DFT results

compound; symmetry; system; functional; remark; result; observed
ZrRhCuIn(110) surface; F-43m; 9.1 Å film; WC; doubtful: it includes the strain energy of another functional's geometry; specific surface energy 1.74 J m⁻²; -
ZnAlGaSiAs4; I-4; -; HSE; -; "theoretical density 4.558 g/cm^3; average nearest-neighbor distance ⟨dNN⟩ 2.402 Å; lattice parameter a 5.659 Å; lattice parameter c 11.15 Å; average distance from Ga to its 4 nearest neighbors 2.458 Å; average distance from Al to its 4 nearest neighbors 2.455 Å"; -
B1 indium phosphide; -; Sb on the P site, 1 in 16; MS0; doubtful: it includes the strain energy of another functional's geometry; substitution energy E_sub 0.24 eV; -
CuMn2Ge2; Pmma; neutral C interstitial defect, 30-atom cell; BEEF-vdW; -; "electronic DOS in a window of about ±0.4 eV centered on the Fermi energy 0.585 states/eV per atom; degree of spin polarisation around EF -0.35 %; total spin magnetic moment of the cell 23.66 μ_B; largest atomic spin magnetic moment 2.548 μ_B"; -
Ta3V2C5; R-3m; neutral C vacancy (next to 6 V), 40-atom cell, from the pure elements; r2SCAN+D3(BJ); -; E_f -0.18 eV; -
Ti3Ru(110) surface; Fm-3m; 11.0 Å film; BEEF-vdW; doubtful; work function Φ 4.29 eV; -
MgSn7O8; Amm2; nanosheet, 2 layers; rev-vdW-DF2; doubtful; IP 4.59 eV; -
PtAu3; Pmm2; neutral Au monovacancy (site 3 of 3), 32-atom cell; GGA-PBEsol; -; electronic DOS in a window of about ±0.4 eV centered on the Fermi energy 0.469 states/eV per atom; -
CoPt3Ni3(010) surface; Imm2; 7.2 Å film; GGA-PBEsol; -; "electronic DOS in a window of about ±0.2 eV centered on the Fermi energy 1.423 states/eV per atom; degree of spin polarisation around EF -59.14 %; largest atomic spin magnetic moment 1.987 μ_B"; -
MgYAu2; P63/mmc; (10-10) surface, 4.0 Å film; HSE; doubtful: it includes the strain energy of another functional's geometry; specific surface energy 1.35 J m⁻²; -
CsRbLa2O4; P-6m2; Hf on the La site, 1 in 8; SevenNet-0 (machine-learned potential); -; substitution energy E_sub -0.38 eV; -
Sr3Pd8Au; C2/m; neutral Pd on the Sr site (16-fold site), 36-atom cell; r²SCAN; -; "average outward displacement of the defect's nearest neighbors -0.051 Å; maximum atomic displacement in the host lattice 0.287 Å"; -
Y2IrAuC; P4/mmm; -; MGGAC; -; electronic DOS in a window of about ±0.4 eV centered on the Fermi energy 0.342 states/eV per atom; -
RbHgGaF6; P312; neutral He interstitial defect, 27-atom cell; HSE; -; "calculated maximum gap around the Fermi energy 5.243 eV; calculated HOMO-LUMO gap 5.243 eV"; -
TiVO4; Pmma; -; r²SCAN; -; mean atomic volume 11.2 Å³/atom; -
YScIn2N4; P21/m; -; SevenNet-l3i5 (machine-learned potential); -; bulk modulus K 161 GPa; -
VIrCuGa; F-43m; -; PET-OMat-S (machine-learned potential); doubtful: the cell is unstable against strain in DFT; "C11 189.3 GPa; C12 193.6 GPa; C44 86.35 GPa"; -
Mg2VNi9; P4/mmm; Ta on the vanadium site, 1 in 4; GGA-PBEsol; doubtful: the average over energy may be far from the value at the Fermi level itself, and can even change the other way; "electronic DOS in a window of about ±0.4 eV centered on the Fermi energy 0.980 states/eV per atom; degree of spin polarisation around EF -28.84 %"; -
Ti4GeSi(101) surface; P4/mcc; 5.8 Å film; GGA-PBEsol; -; specific surface energy 2.21 J m⁻²; -
alpha-quartz germanium dioxide; P3221; -; DFT-LDA; -; mean atomic volume 12.9 Å³/atom; volume 13.54 Å³/atom (298 K, diffraction)
Fr2Tl3I5(010) surface; C2/m; 5.1 Å film; PET-MAD-S 1.6 (machine-learned potential); -; specific surface energy 0.14 J m⁻²; -
CrZnSF5; P1; Ga on the Zn site (4-fold site), 1 in 4; GGA-PBEsol; -; calculated HOMO-LUMO gap 0.318 eV; -
YScNb2O8; P2; -; r²SCAN; -; harmonic mean of the directional hole effective masses 1.848 m_e; -
CrFe2Ni5; I4/mmm; -; DFT-LDA; doubtful; magnetic moment 0.62 μB/atom; -